DFT results

crystal, space group, system, functional, cell volume per atom [Å³ per atom], experiment
orthorhombic intermetallic ZrCuPdAu, "Pmmm, orthorhombic", -, r2SCAN+SOC, 16.5, -
trigonal In₂NP, "P3m1, trigonal", -, r2SCAN+D4, 20.1, -
orthorhombic K₂NaIBr₂, "Immm, orthorhombic", -, PBEsol, 34.3, -
Cu3Au-type HfPt₃, -, -2.25% equibiaxial strain in (001), PBEsol, 15.5, unstrained HfPt3 (P63/mmc): volume 15.83 Å³/atom (diffraction)
orthorhombic gallium aluminum antimonide Ga₃AlSb₄, "Amm2, orthorhombic", -, SOGGA11, 29.1, -
trigonal niobium hemicarbide, "P-3m1, trigonal", +0.8% equibiaxial strain in (10-10), HSE06, 14.0, -
cubic intermetallic CuGa₇, "Fm-3m, cubic", -, r2SCAN, 16.6, -
cubic intermetallic MgHfIrGa, "F-43m, cubic", -, rSCAN, 16.2, -
hexagonal intermetallic Ti₄CuAl₅, "P-6m2, hexagonal", -, HSE06, 15.9, -
HfZrO4, Cmmm, at 3 GPa, PET-OMAD-S (machine-learned potential), 12.4, -
rhombohedral Ga₄AlAs₃Sb₂, "R3m, rhombohedral", -2.4% equibiaxial strain in (10-10), PBEsol, 24.2, -
rhombohedral GeSi₈C, "R3m, rhombohedral", -, r2SCAN+SOC, 18.4, -
cubic intermetallic Li₂CuSn, "F-43m, cubic", -, PBEsol, 15.0, volume 15.49 Å³/atom (diffraction)
TiRu7, Fm-3m, -, MACE-MPA-0 (machine-learned potential), 14.2, -
tetragonal titanium cobalt silicide TiCoSi, "P4/nmm, tetragonal", -, HSE06, 13.0, -
trigonal tin platinum sulfide SnPtS₄, "P-3m1, trigonal", -, r2SCAN+D3(BJ), 20.8, -